r²SCAN run on monoclinic ZrWO4 (P2/c, #13) finished: maximum magnetic moment on an individual atom = 0.77 μ_B, saturation magnetisation μ_0M_s = 0.00 T, magnetic energy difference ΔE = E_other − E_FM (lowest-energy other order) = -6 meV per magnetic atom
r2SCAN+U run on Mo2O3 (R-3c) (remark: without LO-TO splitting) finished: maximum zone-center phonon frequency (no LO-TO splitting) = 650 cm-1
r²SCAN run on orthorhombic Ta3FeRu2 (Cmmm, #65) (remark: the magnetic order is undecided) finished: net spin moment = 0.35 Bohr magnetons per atom
HSEsol run on monoclinic Sc2GeTe4 (C2/m, #12) finished: heat of formation = -1.02 eV per atom
r²SCAN run on Ca2LuRuO6 (P21/c) finished: net spin moment = 0.00 Bohr magnetons per atom
r²SCAN run on monoclinic Mg4Au2In5 (P2/m, #10) finished: calculated band gap = 0.00 eV
r²SCAN run on SrY4Mg5 (P4/mmm) finished: bulk modulus K = 38 GPa
r²SCAN run on orthorhombic Mg3CdS4 (Pmn21, #31) finished: heat of formation = -1.45 eV per atom
isotropic Eliashberg theory in r2SCAN run on orthorhombic Sc2ZrN3 (Immm, #71) finished: superconducting critical temperature T_c (isotropic Migdal–Eliashberg, r2SCAN) = 0.2 K
r²SCAN run on cubic ZrRu3B (Pm-3m, #221) finished: bulk modulus K = 252 GPa
Boltzmann equation in r2SCAN run on tetragonal MgHgSe2 (I-42d, #122), temperature: 300 finished: direction-averaged lattice contribution to the thermal conductivity at 300 K from Boltzmann transport theory at the r2SCAN level = 0.75 W m⁻¹ K⁻¹, lattice contribution to the thermal conductivity along the least conducting axis at 300 K, calculated by solving the BTE with the r²SCAN functional = 0.71 W m⁻¹ K⁻¹, κ_L,max/κ_L,min at 300 K (r2SCAN, BTE) = 1.17, mean relative phonon linewidth at 300 K (r2SCAN) = 5.3 %, off-diagonal share of the lattice thermal conductivity at 300 K from r2SCAN Boltzmann transport = 14.69 %
r²SCAN run on wurtzite CdS (P63mc) finished: atomic volume = 25.4 Å^3/atom [experiment: volume 25.12 Å³/atom (diffraction)]
HSE06 run on CaScO(BO3) (Pnma) finished: calculated band gap = 6.19 eV
r2SCAN+rVV10 run on Ti2CuSb3 (P-4m2) finished: width of the photon-energy interval showing hyperbolic behaviour = 0.00 eV, CIELAB chroma = 4, L* = 75, red–green coordinate a* = 0.00, CIELAB b* = -4, minimum plasma frequency over polarization directions = 1.77 eV
r2SCAN+U run on Na3Co3MnO8 (R-3m) finished: mass density = 4.75 g cm⁻³, energy above the lowest-energy combination of other phases = 8 meV atom⁻¹
r²SCAN run on orthorhombic NbVB3 (Cmcm, #63) finished: modulus of rigidity (G) = 232 GPa, Young modulus = 550 GPa
r²SCAN run on α-EuB2O4 finished: atomic volume = 12.2 Å^3/atom [experiment: volume 12.34 Å³/atom (diffraction)]
r²SCAN run on ScC (Pnma) finished: heat of formation = -0.59 eV per atom
HSE06 run on rhombohedral Sr2GaSbO6 (R-3, #148) finished: calculated band gap = 3.36 eV [experiment: Sr2GaSbO6 (I4/m): band gap 3.52 eV (powder, 295 K, diffuse reflectance)]
r²SCAN run on stannite CuZn2InSe4 finished: c-axis lattice thermal conductivity at 300 K from the Boltzmann transport equation with r2SCAN = 8.28 W m⁻¹ K⁻¹
LDA run on orthorhombic LiBa3Ti5Ta3O21 (Cmc21, #36) finished: mass density = 6.39 g cm⁻³, energy above the lowest-energy combination of other phases = -2 meV atom⁻¹
HSE06 run on rhombohedral NaZn4P3 (R-3m, #166) finished: heat of formation = -0.38 eV per atom
Boltzmann equation in PET-MAD, on a structure that the potential relaxed and DFT didn't run on trigonal Ac2O3 (P-3m1, #164), temperature: 300 finished: directionally averaged lattice contribution to the thermal conductivity at 300 K (MLFF + BTE) = 5.87 W m⁻¹ K⁻¹, MLIP-BTE lattice thermal conductivity κ_L in the best-conducting direction at 300 K = 6.52 W m⁻¹ K⁻¹, lattice contribution to the thermal conductivity at 300 K, minimized over direction (Boltzmann equation, ML interatomic potential) = 4.57 W m⁻¹ K⁻¹, anisotropy factor κ_lat(max)/κ_lat(min) at T = 300 K from the BTE with MLIP force constants = 1.43, isotopically pure mean κ_L at 300 K (MLIP, BTE) = 5.88 W m⁻¹ K⁻¹, average phonon broadening relative to mode frequency at 300 K from the BTE with a machine-learning force field = 2.23 %
r2SCAN+U with independent particles and r2SCAN+U's gap, at long wavelengths run on K2Cu3Ge5O14 (P-1) finished: Δn(ω→0) in the IPA = 0.121, zero-frequency IPA refractive index n(0) = 1.85
r2SCAN+rVV10 run on monoclinic CsAsOF4(1 0 0) (P21/c, #14) finished: E_surf = 0.24 J/m^2
Ziman's formula (on r2SCAN's electron-phonon coupling, with PBEsol's spin-orbit correction) run on rock-salt SnAs finished: phonon-limited TCR at 300 K (r2SCAN, including any SOC correction) = 0.351 % per K
r²SCAN run on tetragonal Zr4Cu2In5 (I4/mmm, #139) finished: net spin moment = 0.00 Bohr magnetons per atom
rev-vdW-DF2 run on rhombohedral Bi4SeS2 (R-3m, #166) finished: atomic volume = 29.1 Å^3/atom
Boltzmann equation in r2SCAN run on monoclinic In3GaN4 (Cm, #8) finished: off-diagonal share of the lattice thermal conductivity at 300 K from r2SCAN Boltzmann transport = 0.00 %, κ_L,max/κ_L,min at 300 K (r2SCAN, BTE) = 1.20, lattice contribution to the thermal conductivity along the least conducting axis at 300 K, calculated by solving the BTE with the r²SCAN functional = 52.48 W m⁻¹ K⁻¹, ⟨Γ/ω⟩ (phonon BTE, r2SCAN, 300 K) = 0.30 %, lattice thermal conductivity (κ_xx + κ_yy + κ_zz)/3 at 300 K in r2SCAN = 57.3 W m⁻¹ K⁻¹
r2SCAN, for the best-conducting or the mean polarisation run on tetragonal Ti3Si2 (P4/mbm, #127) (remark: above a zero of ε1 at 0.93 eV that is too damped to count) finished: energy of the first plasmon for the polarisation of highest conductivity or averaged over polarisations = 18.55 eV
HSE06 with spin-orbit coupling where it matters, at 300 K run on orthorhombic Rb2P2S6 (Immm, #71) finished: hole density-of-states effective mass (HSE06) = 3.31 mₑ
r²SCAN run on half-Heusler TiPdSn finished: bulk modulus K = 132 GPa